Calculated properties

rock-salt SrS by r2SCAN -> calculated smallest direct gap 3.385 eV; vs measured: smallest direct gap = 4.83 eV (NaCl structure, 2 K, at X)
Ga<sub>2</sub>AlN<sub>3</sub> (Cm, #8), +0.75% (001) biaxial strain by PBEsol -> lattice constant a 11.71 Å, lattice constant b 3.182 Å, lattice constant c 7.455 Å, density 5.167 g/cm³, mean distance to the nearest neighbour 1.921 Å, shortest distance from Ga to its first shell of neighbours 1.935 Å
GaAlSb2 (R3m), -1.5% uniaxial strain along [0001] by LDA -> energy relative to the unstrained cell 2.000 meV/atom, uniaxial stress, positive in tension -1.521 GPa
Re<sub>2</sub>S<sub>3</sub>Te (P3m1, #156), fixed W<sub>2</sub>S<sub>3</sub>Te cell by PBE -> density of states within about 0.2 eV of the Fermi level 0.727 states/eV per atom, spin polarisation near the Fermi level 16.50 %, largest spin moment on one atom 0.394 μB
RbLiNb2O6 (R32) by HSE06@PBE -> calculated band gap 3.5 eV
InGaP<sub>2</sub> (P3m1, #156) by PBEsol -> density 4.510 g/cm³, mean distance to the nearest neighbour 2.406 Å, lattice constant a 3.986 Å, lattice constant c 6.595 Å, mean distance from the P site to its 4 nearest neighbours 2.454 Å
Ta<sub>3</sub>Hf<sub>2</sub>N<sub>5</sub> (Amm2, #38) by LDA -> formation energy -1.6 eV per atom
SiGe (Pmna, #53), sheared by +3% between the [100] and [010] axes by Tersoff (force field) -> energy relative to the unstrained cell 2.407 meV/atom, shear stress 1.200 GPa
wurtzite GaP (P6<sub>3</sub>mc, #186) by GW (G0W0 from LDA) -> calculated band gap 2.1 eV; vs measured: GaP (P63mc): band gap = 2.19 eV (nanostructure, film, 10 K, photoluminescence excitation)
Ti<sub>2</sub>GeSi<sub>3</sub> (C222, #21), under uniaxial strain of -0.75% in the [001] direction by r2SCAN -> energy relative to the unstrained cell 0.962 meV/atom, uniaxial stress, positive in tension -2.809 GPa
ScBi2GaO6 (R-3), -1% biaxial strain in the (0001) plane by PBEsol -> strain normal to the (0001) plane 0.545 %
InAlO3 (R3c) by PBE (remark: doubtful: it includes the strain energy of another functional's geometry) -> formation energy -2.2 eV per atom
Sr<sub>2</sub>GeMnO<sub>6</sub> (P-3m1, #164) by SevenNet-l3i5 (machine-learned potential) (remark: not the ground state) -> volume 13 Å³ per atom
NaSbO2 (P4mm), +1% biaxial strain in the (110) plane by PBEsol (remark: doubtful) -> static dielectric constant 19
LiMg<sub>6</sub>InO<sub>8</sub> (P4/mmm, #123), +1.5% (110) biaxial strain by PBE -> strain normal to the (110) plane -0.660 %
NaAgS (Pnma, #62), P = 8 GPa by r2SCAN -> calculated band gap 0.7 eV
NaAgF2 (P4/mmm) by BLYP -> calculated band gap 0.7 eV
Au2GaAl3 (Pmmm), at 6 GPa by PBE -> longest distance from Al to its first shell of neighbours 2.746 Å, change in volume -6.387 %
RuAl2 (I4/mmm), +1% biaxial strain in the (001) plane, other dimensions held by PBEsol (remark: without LO-TO splitting) -> highest zone-center phonon 443 cm⁻¹
TaMoN<sub>2</sub> (P-3m1, #164) by LDA -> density of states within about 0.4 eV of the Fermi level 0.422 states/eV per atom
Ge5HfN8 (Pm) by PET-OMat-S (machine-learned potential) -> formation energy -0.3 eV per atom
ZrSnS<sub>4</sub> (P-4m2, #115) by PBEsol (remark: doubtful) -> density of states within about 0.2 eV of the Fermi level 0.127 states/eV per atom
Hf2ZrVSi4 (Pmm2) by PBEsol -> density of states within about 0.2 eV of the Fermi level 0.516 states/eV per atom
BaZrO<sub>3</sub> (I4/mcm, #140), under uniaxial strain of -1.5% in the [001] direction by SevenNet-0 (machine-learned potential) (remark: doubtful) -> volume 15 Å³ per atom; vs measured: unstrained BaZrO3 (Pm-3m): volume = 14.73 Å³/atom (diffraction)